First-principles data

Pb8Tb18RuI18 (P-3m1) by r2SCAN+rVV10 -> bulk modulus 26 GPa
MgGeN2 (No. 174) by r2SCAN meta-GGA -> volume 14.1 Å³/atom
ordered Hg0.25Zn0.75O (No. 4) by r2SCAN+rVV10 -> density 7.40 g/cm³, energy above competing phases 58 meV/atom, cohesive energy 3.43 eV/atom
Rb2Pb2Ti2O7 (No. 164) by G0W0 with the Bethe-Salpeter equation (from r2SCAN) (remark: estimated for the indirect exciton, with the direct one at 4.56 eV) -> computed optical gap by G0W0 and the Bethe-Salpeter equation 4.29 eV
BaTi2O5 (No. 5) by DFT (PBEsol) -> formation energy -3.19 eV/atom
Hf2RuOs (No. 225) by r2SCAN meta-GGA -> net magnetic moment 0.00 μB/atom
NaSnP (No. 186) by r2SCAN+rVV10 -> volume 25.1 Å³/atom
Pt5Ga3 (No. 65) by r2SCAN meta-GGA -> volume 14.9 Å³/atom; vs observed: volume 14.74 Å³/atom (diffraction)
Sc6Hf2WC8 (No. 8), He_i center by r2SCAN meta-GGA -> change of the cell's net moment with one He atom added 0.00 μB
Ti2Mo2Tc2Al (No. 166), (11-20) surface by r2SCAN meta-GGA -> work function 4.62 eV
SiC (No. 61) by HSE06 hybrid DFT -> formation energy -0.18 eV/atom; vs observed: SiC (phase not stated): formation enthalpy -65.3 kJ/mol (298 K, marked uncertain)
Sc4Ti9C11 (No. 12) by r2SCAN meta-GGA -> magnetisation 0.04 T, size of the spin polarisation at Fermi level 32 %
Ruddlesden-Popper Sr3Fe2O6 by r2SCAN meta-GGA -> density 5.18 g/cm³, energy above competing phases -25 meV/atom, cohesive energy 5.41 eV/atom
CoCu2Ga7 (No. 128), (112) surface, NSP calculation by r2SCAN meta-GGA -> surface energy 0.84 J/m2
HgIn14Ge6S28 (No. 2), (011) surface by r2SCAN meta-GGA (remark: may be polar) -> surface energy 0.21 J/m2
CuGa2O2(PO4) (No. 5), (201) surface by r2SCAN meta-GGA -> ionization energy 5.67 eV